Formula & Symmetry & Method & Modulus of rigidity [GPa] & Young's modulus [GPa] & lab value \\
\hline
ZnAl$_2$O$_4$ spinel & Fd$\bar{3}$m, no. 227 & DFT (r2SCAN) & 110 & 281 & shear modulus = 95.1 GPa (gahnite, Voigt-Reuss-Hill average, Brillouin scattering), Young's modulus = 282 GPa (polycrystal) \\
TiO(NO3)2 & P21/m & r2SCAN+rVV10 & 14 & 34 & - \\